Simulation summary

Mg2BN2Br in C2/c by DFT-HSE06 → calculated energy gap 4.6 eV
La3Tl2 in Immm by DFT-HSE06 → density of electronic states g(E) within roughly 0.4 eV on either side of the Fermi level 0.757 states/eV per atom, max. Γ phonon freq. (computed cell) 118.9 cm-1
Ag3PSe4 in No. 31 by evGW0@r2SCAN → calculated energy gap 1.3 eV
D019 Ti3In by PET-OMAD-S (machine-learned potential) → heat of formation -0.2 eV/atom
Y2Ga3N5 in Imm2 by DFT-PBEsol → Debye temperature from elastic constants 500.4 K, hole conductivity effective mass (directional harmonic mean) 0.777 m0
Ta4ZnC2P in No. 187 by MS-B86bl → heat of formation -0.6 eV/atom
FrAu2CuSe2 in No. 12, -1% uniaxial strain along [010] by DFT-r2SCAN → εs 7
CuNbO3 in No. 12, +2% biaxial strain in the (001) plane by evGW0@r2SCAN → calculated minimum direct energy gap 2.589 eV; vs lab value: unstrained CuNbO3 (C2/m): smallest direct gap 2.09 eV (powder, diffuse reflectance)
Ti2Sn in I4/mmm, +2.4% shear strain between [001] and [100] by r2SCAN-L → density of electronic states g(E) within roughly 0.2 eV on either side of the Fermi level 1.121 states/eV per atom, Fermi-surface average of vF 1.803 10⁵ m/s, total energy per atom referenced to zero strain 3.088 meV per atom, shear stress τ 2.243 GPa
SrSiF in R-3m by RPA@r2SCAN → heat of formation -2.2 eV/atom
InGaBP3 in No. 186, -1% biaxial strain in the (0001) plane by PET-OMAD-S (machine-learned potential) → total energy per atom referenced to zero strain 1.957 meV per atom, mean biaxial stress (tension positive) -1.694 GPa
PdAg in No. 59 by EAM (force field) → volume per atom 16 Å^3/atom